Computed values

Compound & Symmetry & System & Theory & Remark & Result & lab value \\
\hline
triclinic MnWO4 & P-1, #2 & Cr-on-Mn substitution (Cr_{Mn}), 1 out of 6 & DFT (PBEsol) & - & substitution energy -0.79 eV & - \\
NiB (nickel monoboride) & Cmcm, No. 63 & P-on-B substitution (P$_\text{B}$), 1-in-12 replacement & hybrid DFT (HSE06) & - & substitution energy 1.29 eV & - \\
Ag$_6$Cu & R$\bar{3}$m, No. 166 & - & BEEF-vdW & - & DOS within ~0.2 eV of E$_F$ 0.268 states/eV per atom & - \\
LiLa$_2$FeO$_6$ & R$\bar{3}$, No. 148 & Rh-on-Fe substitution (Rh$_\text{Fe}$), 1-in-4 replacement & mBEEF & not the ground state; doubtful: it includes the strain energy of another functional's geometry & substitution energy 2.09 eV & - \\
Sr$_2$SnO$_4$ (distrontium stannate) & P4$_2$/ncm, No. 138 & W-on-Sn substitution (W$_\text{Sn}$), 1-in-4 replacement & r2SCAN+rVV10 & - & total spin moment m$_s$ of the cell 2 μB; largest local magnetic moment (spin contribution) 1.010 μB & - \\
ideal beta-cristobalite silicon(IV) oxide & - & - & hybrid DFT (HSE06) & - & mean atomic volume 16.9 Å³/atom & volume 15.04 Å³/atom (diffraction) \\
YNiZn$_3$ & P2$_1$/m, No. 11 & - & DFT (r2SCAN) & - & minimum atomic pair distance r$_{min}$ 2.365 angstrom & - \\
Pb$_4$Cd$_3$SnSe$_8$ & Pm, No. 6 & neutral Cd vacancy (V$_\text{Cd}$) (site 3 of 3), 32-atom cell, μ$_i$ = μ$_i$(pure element) & DFT (r2SCAN) & - & formation energy E$_f$ 1.33 eV & - \\
Hf3BSe3 & P21/m & (010) surface, 7.1 Å film & DFT (r2SCAN) & - & DOS within ~0.2 eV of E$_F$ 0.210 states/eV per atom & - \\
AgNiO$_2$ (silver nickel oxide) & C2/c, No. 15 & (001) surface, d$_{slab}$ = 9.9 Å & DFT (r2SCAN) & - & mean nearest-neighbour (NN) spacing 1.927 angstrom; extent of the slab's atomic coordinates along the surface normal 8.115 angstrom; minimum atomic pair distance r$_{min}$ 1.851 angstrom & - \\
YScO$_2$ & R$\bar{3}$m, No. 166 & neutral antisite Y on the Sc sublattice (Y$_\text{Sc}$), 28-atom supercell & r2SCAN+rVV10 & - & calculated E$_{gap}$ (HOMO-LUMO) 0.000 eV & - \\
Cu$_2$ZnSnS$_4$ (copper zinc tin sulphide) & I$\bar{4}$2m, No. 121 & - & DFT (r2SCAN) & - & mean atomic volume 19.8 Å³/atom & Cu2ZnSnS4 (I-4): volume 20.02 Å³/atom (293 K, diffraction) \\